Compound, Space group, System, Theory, Remark, Result, expt.
trigonal intermetallic LaMg2Bi2, P-3m1, (0001) slab, DFT-PBEsol, -, surface energy 0.5 J/m2, -
orthorhombic MgPt3O6 (magnesium platinum oxide), Cmmm, -, DFT-HSE06, -, computed least direct gap 1.41 eV; density 10.60 g/cm³; energy above competing phases -50 meV/atom, -
rhombohedral Zr4CN3, R-3m, (01-18) slab, DFT-r2SCAN, -, surface energy 1.6 J/m2, -
La2S3, Pnma, -, HSE06+D3, -, computed least direct gap 1.61 eV; density 5.20 g/cm³; energy above competing phases -100 meV/atom, "density 4.93 g/cm³ (type A); La2S3 (γ, Th3P4-defect structure, I-43d): optical gap 2.9 eV"
B1 ZrN, -, -, "r²SCAN, quasi-harmonic to first order", -, mean linear thermal expansion at 300 K by r2SCAN 6.7 10⁻⁶/K; mean linear thermal expansion from 300 to 1000 K by r2SCAN 7.9 10⁻⁶/K; mean Grüneisen parameter at 300 K by r2SCAN 1.87; thermal pressure coefficient at 300 K by r2SCAN 5.18 MPa/K, linear thermal expansion coefficient 7.2 10⁻⁶/K (B1 (NaCl))
hexagonal intermetallic CePd2Al3, P6/mmm, -, DFT-r2SCAN, -, volume 18 Å³/atom, volume 18.08 Å³/atom (diffraction)
kawazulite (Bi2Te2Se), -, -, phonons at Γ and the response to a field (r²SCAN+D4), -, "static permittivity, as AMSET was given it 60.2; polar phonon's effective energy 18 meV", -
rhombohedral Ni2Mn3O8 (nickel manganese oxide), R-3m, -, r²SCAN+U, -, computed band gap 1.9 eV, -
La2SiP, C2/m, -, DFT-r2SCAN, -, magnetic moment 0.0 μB/atom, -
monoclinic Gd2Mn2C3 (gadolinium manganese carbide), C2/m, "double counting: fixed, bands: pbesol, kelvin: 600", "PBEsol+DMFT at 600 K with a fixed double counting, paramagnetic, with an assumed rate for phonons", with mostly assumed scattering, paramagnet's resistivity at 600 K by DMFT 114 μΩ cm; paramagnet's Seebeck coefficient at 600 K by DMFT -6 μV/K, -
β-LiAl, -, -, DFT-r2SCAN, -, "spin polarisation of the current, negative for the minority spin 0.00 %; lowest plasma frequency of any direction 2.64 eV; highest plasma frequency of any direction 2.64 eV; resistivity times mean free path 41.5 10⁻¹⁶ Ω m²; resistivity times mean free path, along the best axis 41.5 10⁻¹⁶ Ω m²; resistivity times mean free path, along the worst axis 41.5 10⁻¹⁶ Ω m²", -
LiCu, Fd-3m, -, DFT-r2SCAN, -, formation energy 0.0 eV/atom, -